[HSE06 hybrid DFT] GaBiTeO6 (P312, trigonal), Al_Ga defect, 1 out of 6 (remark: doubtful: it includes the strain energy of another functional's geometry): substitution energy = -3.03 eV
[r²SCAN+rVV10] orthorhombic CuO₃Si (Pmma), substitutional B on the Cu site, 1/8 substitution (remark: not the ground state): theoretical max. energy gap near EF = 1.334 eV, theoretical energy separation between the highest filled and lowest empty states = 0.000 eV [lab value: undoped CuO3Si (dehydrated dioptase, R-3): band gap = 3.52 eV (powder, 300 K, UV-VIS reflectance)]
[HSE06 hybrid DFT] Al3Mn4Ta (P4/mmm, tetragonal), (110) facet, d_slab = 4.2 Å: magnetic moment per atom = 1.67 μB/atom
[HSE06 hybrid DFT] In3Hg2Li3Se3S5 (P1, triclinic): average bond length from S to its 4 closest atoms = 2.498 angstrom
[r2SCAN meta-GGA] Ga3PAsSb (P3m1): unit cell dimension a = 4.070 angstrom, unit cell dimension c = 19.95 angstrom
[mBEEF] Pd3Au2SnAs2 (Cm): density of electronic states g(E) within roughly 0.4 eV on either side of the Fermi level = 0.370 states/eV per atom
[r2SCAN meta-GGA] Pd2Pt4V (C2/m, monoclinic), (110) facet, d_slab = 10.5 Å: work function = 5.08 eV
[r2SCAN meta-GGA] In5GaP5As (P3m1), neutral In vacancy (site 3 of 5), 48-atom cell: average outward displacement of the defect's nearest neighbors = -0.228 angstrom, largest displacement of a host atom = 0.407 angstrom
[HSE06 hybrid DFT] Sn2ZnTm (P4/nmm, tetragonal): density of electronic states g(E) within roughly 0.2 eV on either side of the Fermi level = 0.422 states/eV per atom, spin polarization near the Fermi level = -11.61 %, highest spin magnetic moment among all atomic sites = 1.136 μ_B
[r²SCAN+rVV10] Mn3VTe8, Cr_Mn defect in a sheet, 1 out of 9 (remark: doubtful): net spin magnetic moment per cell = 30.8 μ_B
[DFT-LDA] SrTeF6 (C2/m, monoclinic): theoretical Eg = 4.39 eV
[HISS] Bi5SbS2Te7 (Cm): theoretical Eg = 1.08 eV
[HISS] NiCo2W (P4/mmm, tetragonal) (remark: doubtful: the average over energy may be far from the value at the Fermi level itself, and can even change the other way): density of electronic states g(E) within roughly 0.4 eV on either side of the Fermi level = 0.373 states/eV per atom
[TASK] MoTi3Si4 (Cmc2_1, orthorhombic): theoretical Eg = 0.00 eV
[r2SCAN meta-GGA] InPtTh (P-62m, hexagonal), (10-10) facet, d_slab = 6.5 Å: surface energy γ = 1.51 J m⁻²
[r2SCAN meta-GGA] BiSc4Se3 (Pmmm, orthorhombic), neutral Bi_Sc defect (site 3 of 3), periodic cell with 32 atoms: average outward displacement of the defect's nearest neighbors = 0.147 angstrom, largest displacement of a host atom = 0.515 angstrom
[r2SCAN meta-GGA] NbHf2ScO8 (I-4, tetragonal), neutral Sc_Hf defect (8-fold site), periodic cell with 24 atoms: net spin magnetic moment per cell = 1 μ_B, highest spin magnetic moment among all atomic sites = 0.102 μ_B
[r²SCAN+SOC] Mo13V2 (P-1, triclinic), (100) facet, d_slab = 10.2 Å: work function = 3.94 eV
[HSE06 hybrid DFT] AgHf6Sb2 (P-62m, hexagonal), (10-10) facet, d_slab = 20.0 Å: theoretical Eg = 0.00 eV
[rSCAN] Al4Ga3P2As5 (R3m, rhombohedral), Te_As defect (site 1 of 5), 1 out of 15 (remark: doubtful: it includes the strain energy of another functional's geometry): substitution energy = 1.44 eV
[DFT (PBEsol)] Al8Pd2Ce (C2/m, monoclinic): average bond length from Al to its 7 closest atoms = 2.700 angstrom
[BEEF-vdW] CsCl-type RuV, Fe_V defect, doped with 25% iron: density of electronic states g(E) within roughly 0.4 eV on either side of the Fermi level = 1.268 states/eV per atom, spin polarization near the Fermi level = -19.75 %, net spin magnetic moment per cell = 3.224 μ_B, highest spin magnetic moment among all atomic sites = 2.879 μ_B
[DFT (PBEsol)] La4BBrCl4 (C2/m), (100) surface, 8.6 Å film: work function = 2.90 eV
[HSE06 hybrid DFT] Zn3Ag3Mg (P6_3/m, hexagonal), (10-10) facet, d_slab = 13.0 Å: theoretical Eg = 0.00 eV